Computed values

1. PtFr2H2 (space group I4/mmm): DFT (r2SCAN) V/N 27.8 Å³/atom
2. Al2CS (space group I-42d): hybrid DFT (HSE06) calculated bandgap energy 2.53 eV
3. InCo2Y2 (space group Immm): DFT (r2SCAN) (remark: without LO-TO splitting) top zone-centre optical mode 274 cm^-1
4. AlB2-type yttrium disilicide, uniaxial [1-100] strain of +2.4%: DFT (LDA) N(E) within ~0.2 eV of E_F 0.533 states/eV per atom, average v_F 7.001 10⁵ m/s, axial stress under uniaxial loading (tensile positive) -1.722 GPa
5. chalcopyrite silver indium selenide: GAM (remark: without LO-TO splitting) top zone-centre optical mode 177 cm^-1; vs lab value: highest zone-centre phonon = 219 cm⁻¹ (single crystal, polarised far-infrared reflectivity at room temperature)
6. Nb2MgB6 (space group P6/mmm): DFT (LDA) V/N 8.8 Å³/atom
7. AlNi7 (space group I4/mmm), (100)-plane biaxial strain: +0.75%: EAM (force field) (remark: without LO-TO splitting) top zone-centre optical mode 365 cm^-1
8. Pb2ZnMgBr8 (space group C2/m), -4.5% [010] uniaxial strain, lateral dimensions fixed: r2SCAN+D3(BJ) (remark: without LO-TO splitting) top zone-centre optical mode 247 cm^-1